First-principles data

Task: estimate the PBEsol result for neutral hydrogen at an interstitial site (H(i)) in cubic CuFr2F6 (Fm-3m) (vs. pure elements, 36 atoms/cell) (remark: doubtful: the cell isn't fully relaxed).
Answer: defect formation enthalpy ΔH_f 1.82 eV

Task: estimate the HSE06 result for the (11-20) surface of V4AuCuC2 (P-6m2) (4.3 Å film) (remark: doubtful: it includes the strain energy of another functional's geometry).
Answer: specific surface energy 2.44 J m-2

Q: What does HSE06 give for tetragonal Au2GdSi2 (100) (I4/mmm) (t_film = 4.2 Å)?
A: The density of states N(E) averaged over approximately E_F ± 0.2 eV is 0.210 states/eV per atom, the spin polarisation near the Fermi level is 1.72 % and the largest single-site spin moment (m_max) is 7.125 Bohr magnetons.

Q: What does HISS give for orthorhombic Pb2O3 (001) (Pnma) (t_film = 5.9 Å)?
A: The calculated minimum vertical band gap is 2.896 eV.

Task: estimate the MACE-MPA-0 (machine-learned potential) result for trigonal GaIn3P2Sb2 (P3m1).
Answer: elastic stiffness coefficient c44 21.03 GPa, VRH Poisson's ratio 0.311 and Vickers hardness H_V from an empirical formula 3.480 GPa

Q: What does r²SCAN give for orthorhombic TaAs (Cmcm)?
A: The cell volume per atom is 17.0 Å³/atom.

Task: estimate the PBEsol+U result for Cl substituting for O (3-fold site) in MgNi4O8 (R-3m) (1 in 16) (remark: not the ground state).
Answer: M_tot per cell 5 Bohr magnetons and largest single-site spin moment (m_max) 1.709 Bohr magnetons

Task: estimate the PET-OMat-S (machine-learned potential) result for tin on the germanium site (Sn(Ge)) (8-fold site) in monoclinic HfGe2 (C2/c) (1/20 substitution).
Answer: substitution energy E_sub 0.55 eV

Q: What does r²SCAN give for Sr2Zn4In3Ge (C222)?
A: The density of states N(E) averaged over approximately E_F ± 0.4 eV is 0.359 states/eV per atom.

Task: estimate the r²SCAN result for monoclinic W4B3 (010) (C2/m) (t_film = 7.7 Å).
Answer: work function 4.68 eV

Q: What does r²SCAN give for Mn substituting for Co in FeCoHfSi2 (I-4m2) (1 in 5)?
A: The substitution energy E_sub is 0.59 eV.

Experimentally, VLuO4 (I41/amd) has an optical gap of 3.76 eV (at an unstated temperature, by optical absorption, on a single crystal).
Q: What does HISS give for scheelite VLuO4 (101) (t_film = 9.0 Å)?
A: The calculated minimum vertical band gap is 5.453 eV.

Q: What does r²SCAN give for a neutral magnesium-on-bismuth antisite (Mg(Bi)) in cubic Bi3Mg4 (I-43d) (28-atom supercell)?
A: The average outward displacement of the defect's nearest neighbors is 0.206 Å and the maximum host-atom displacement is 0.257 Å.

Q: What does r²SCAN give for orthorhombic Au6PdMg (Fmmm)?
A: The density of states N(E) averaged over approximately E_F ± 0.2 eV is 0.292 states/eV per atom.

Task: estimate the PBEsol result for the (010) surface of NaCNS (Pnma) (10.0 Å film).
Answer: E_vac − E_VBM 5.76 eV

Task: estimate the HSE06 result for a free-standing 2D crystal of rhombohedral Mn3RhTe8 (R-3m) (thickness 1 layer).
Answer: calculated E_gap 0.00 eV

As measured, SiO2 (quartz, P3121) has a mean surface energy of 0.78 J/m² (powder).
Q: What does LDA give for alpha-quartz SiO2 (0001) (P3221) (t_film = 5.5 Å) (remark: doubtful: it includes the strain energy of another functional's geometry)?
A: The specific surface energy is 2.55 J m-2.

Task: estimate the TM result for cadmium on the silver site (Cd(Ag)) (site 2 of 4) in tetragonal SnGa2Ag9 (P4/mmm) (1/18 substitution) (remark: doubtful: the cell isn't fully relaxed).
Answer: substitution energy E_sub 0.06 eV

Q: What does r²SCAN give for a neutral Ge-on-Ag antisite in CaAg2GeF8 (Cmmm) (24-atom cell)?
A: The average outward displacement of the defect's nearest neighbors is -0.227 Å and the maximum host-atom displacement is 0.597 Å.

Q: What does BEEF-vdW give for monoclinic BiY6Se5 (010) (C2/m) (t_film = 18.4 Å)?
A: The work function is 3.14 eV.

Q: What does r²SCAN+D3(BJ) give for a free-standing 2D crystal of monoclinic Ta2HfTe6 (C2/m) (layer count 2)?
A: The work function is 4.74 eV.

Q: What does HSE06 give for the (110) surface of HfAuAg (P4/mmm) (5.0 Å film) (remark: doubtful: it includes the strain energy of another functional's geometry)?
A: The specific surface energy is 1.21 J m-2.

Q: What does HISS give for monoclinic Ag2Cr2SbS6 (010) (C2/m) (t_film = 16.1 Å)?
A: The net spin moment is 0.45 μB per atom.

Task: estimate the PBEsol result for cubic Ga12Mg (Im-3).
Answer: a-axis lattice constant 7.743 Å, density 6.160 g/cm³, average distance from each atom to its closest neighbor 2.809 Å and minimum distance between any two atoms 2.805 Å